Task: estimate the a hybrid's calculation of manganese's light (HSE06 ΔSCF on r²SCAN+U's structure, scaled to measurement) result for thallium magnesium fluoride (P6$_{3}$/mmc).
Answer: photon energy of Mn(II) emission 2.23 eV

Q: What does a hybrid's calculation of manganese's light (HSE06 ΔSCF on r²SCAN+U's structure, scaled to measurement) give for Ca$_{3}$HfO$_{9}$Si$_{2}$ (P2$_{1}$/c)?
A: The photon energy of Mn(II) emission is 2.11 eV.